First-principles data

At the WC level, Li3SbS3 (space group R-3) (-1% biaxial strain in the (0001) plane) shows a theoretical smallest direct gap of 2.245 eV.
At the PBEsol level, Fe2AlGe (iron aluminum germanide) (space group I4/mmm, tetragonal) shows an energy of formation of -0.32 eV/atom.
According to PBEsol, Ca2Nb2O7 (space group C2/m) (+2% biaxial strain in the (001) plane) has an energy relative to the unstrained cell of 4.394 meV/atom and a mean in-plane stress, positive in tension of 2.303 GPa.
According to PET-OMAD-S (machine-learned potential), intermetallic NbRu3 (space group P63/mmc, hexagonal) has a shear modulus (Hill average) of 75.81 GPa, a Young's modulus (Hill average) of 207.8 GPa, an elastic constant C11 of 354.8 GPa, an elastic constant C12 of 262.9 GPa, an elastic constant C13 of 178.8 GPa and an elastic constant C33 of 454.8 GPa.
At the HSE06 level, ordered Ga0.4Al0.6N (space group I4/mmm, tetragonal) shows a theoretical smallest direct gap of 4.336 eV. Experiment gives Ga0.4Al0.6N (alloy, wurtzite, P63mc) a band gap of 4.72 eV (film, 295 K, optical transmission).
According to r2SCAN, intermetallic Pt4Cu5Al3 (space group P3m1, trigonal) (fixed Ag4Cu5Al3 cell) has a density of states within about 0.4 eV of the Fermi level of 0.330 states/eV per atom.
At the PBEsol level, LaCuNiGe2 (lanthanum copper nickel germanide) (space group I-4m2, tetragonal) shows a density of states within about 0.2 eV of the Fermi level of 0.447 states/eV per atom.
According to PET-OMat-S (machine-learned potential), InCrO2 (indium chromium oxide) (space group C2/m, monoclinic) ((010)-plane biaxial strain: +1.5%) has a volume of 13.7 Å³/atom.
At the PBEsol level, intermetallic Cr3In (space group Pm-3n, cubic) (remark: doubtful: the cell is unstable against strain in DFT) shows a longitudinal speed of sound in a polycrystal of 5.747 km/s, a transverse speed of sound in a polycrystal of 2.523 km/s and an elastic Debye temperature of 358.6 K.
At the MACE-MPA-0 (machine-learned potential) level, Sr2RhCoN (strontium rhodium cobalt nitride) (space group P4/mmm, tetragonal) shows an elastic constant C44 of 20.15 GPa, a Poisson's ratio (Hill average) of 0.297, a longitudinal speed of sound in a polycrystal of 4.142 km/s, a transverse speed of sound in a polycrystal of 2.227 km/s and an elastic Debye temperature of 264.6 K.
At the r²SCAN+SOC level, Sr2Mg2SiGe (space group Pmma, orthorhombic) shows a density of states within about 0.4 eV of the Fermi level of 0.081 states/eV per atom.
At the MACE-MPA-0 (machine-learned potential) level, Bi2O3 (space group P31c) (-3.6% biaxial strain in the (0001) plane) shows an energy relative to the unstrained cell of 13.44 meV/atom and a mean in-plane stress, positive in tension of -3.974 GPa.
According to vdW-DF2, intermetallic ScZrBi (space group I4/mmm, tetragonal) has a lowest optical phonon at the zone centre (negative if imaginary) of 54.11 cm⁻¹.
At the r2SCAN level, intermetallic Hf2Al (space group Cmcm, orthorhombic) shows a volume of 20.0 Å³/atom.
At the MACE-MPA-0 (machine-learned potential) level, SrPbHf2O6 (strontium lead hafnium oxide) (space group Imm2, orthorhombic) ((100)-plane biaxial strain: +0.75%) shows an energy relative to the unstrained cell of 1.541 meV/atom and a mean in-plane stress, positive in tension of 2.307 GPa.
At the PBEsol level, PbGeSi (space group P-3m1, trigonal) shows an energy of formation of 0.18 eV/atom.
At the PET-OMat-S (machine-learned potential) level, intermetallic Mn2Fe3Pt3 (space group R-3m, rhombohedral) (remark: not the ground state) shows a volume of 14.0 Å³/atom.
According to PBEsol, FeZrF6 (iron zirconium fluoride) (space group P4/mmm, tetragonal) (ordered P4/mmm structure with 33% unlike-atom pairs) has a net moment of 0.53 μB/atom.
At the PET-MAD-S 1.6 (machine-learned potential) level, Sr4Cd3Ga (space group Pmm2) shows a bulk modulus of 25 GPa.
At the SOGGA level, SrGeBr6 (space group R-3m, rhombohedral) (remark: without LO-TO splitting) shows a top optical phonon of 221 cm-1.
At the HSE06 level, ScBiO4 (scandium bismuth oxide) (space group Cmmm, orthorhombic) (+1% biaxial strain in (010), no Poisson relaxation) shows an onset of strong absorption (10 per μm) of 3.425 eV, a reflectance at 589 nm of 14.75 %, a refractive index at 589 nm of 2.247, an extinction coefficient at 589 nm of 0.013, a refractive index at 193 nm of 2.167 and an extinction coefficient at 193 nm of 0.472.
At the rVV10 level, C7H5P (space group Pc, monoclinic) (fixed C7H5As cell) shows a mean electron mass of 2.26 m_e.
According to PBEsol, BaAu2Si (space group P63/mmc) (on the lattice of BaNi2Si) has a mean distance to the nearest neighbour of 2.596 Å and a mean distance from the Au site to its 6 nearest neighbours of 2.615 Å.
At the PBEsol level, intermetallic TiMn2 (space group Fd-3m, cubic) (parallel spins) shows a net moment of 0.31 μB/atom.